Task: estimate the PBE result for ScF3 (space group Fd-3m).
Answer: volume 20.6 Å³ per atom
In the lab, ScF3 (Pm-3m) shows a volume of 16.15 Å³/atom (300 K, diffraction).

Q: What does r2SCAN+rVV10 give for K₂Mn₃S₄ (space group No. 13)?
A: The volume is 22.8 Å³ per atom.

Q: What does PBE give for tetragonal hafnium oxide?
A: The calculated band gap is 4.67 eV.
When HfO2 (phase not stated) is measured, the band gap is 5.9 eV.

Q: What does r2SCAN give for Ga₃Al₂As₅ (space group No. 119)?
A: The net magnetic moment is 0.00 μB per atom.

Task: estimate the r2SCAN result for Ni₂Cu₃Zn₂ (space group No. 166).
Answer: volume 11.6 Å³ per atom

Q: What does r2SCAN+rVV10 give for K₂Na₁₃Bi₅ (space group No. 71)?
A: The formation energy is -0.50 eV per atom.

Task: estimate the HSE06 result for silver subfluoride (Ag2F) (space group P-3m1).
Answer: volume 15.3 Å³ per atom
In the lab, it shows a volume of 14.56 Å³/atom (diffraction).

Q: What does r2SCAN+rVV10 give for Rb₂CuInCl₆ (space group No. 225)?
A: The volume is 25.2 Å³ per atom.

Q: What does r2SCAN give for FeS (iron(II) sulfide) (space group No. 136)?
A: The density is 3.87 g/cm³, the cohesive energy is 4.31 eV/atom and the states at Fermi level is 0.734 per eV per atom.
Measurements on FeS (phase not stated) find a density of 4.76 g/cm³ and a cohesive energy of 792 kJ/mol (heats of formation).

Task: estimate the r2SCAN result for CdHfO₃ (cadmium hafnate) (space group No. 155).
Answer: formation energy -2.72 eV per atom

Q: What does HSE06 give for Y₂HfO₅ (space group No. 63)?
A: The formation energy is -3.69 eV per atom.

Task: estimate the r2SCAN result for K₂CuCdF₆ (space group No. 123).
Answer: volume 14.9 Å³ per atom

Task: estimate the r2SCAN+U result for ScCr₂F₇ (space group No. 12).
Answer: volume 13.9 Å³ per atom

Task: estimate the rev-vdW-DF2 result for MgH₂F₄ (space group No. 14).
Answer: calculated band gap of a free layer 7.75 eV

Q: What does PBE give for NaGd3F10 (space group R3m)?
A: The largest atomic moment is 6.82 μB, the magnetisation is 1.29 T and the lead of parallel spins over the best other order is 0.0 meV per magnetic atom.

Task: estimate the r2SCAN+U fit to orders result for Fe₂VO₅ (space group No. 15) (transition: Néel).
Answer: mean-field Néel temperature by the fit to orders 423 K, Curie-Weiss temperature by the fit to orders -189 K, magnon bandwidth by the fit to orders 59 meV and magnon speed by the fit to orders 15.1 km/s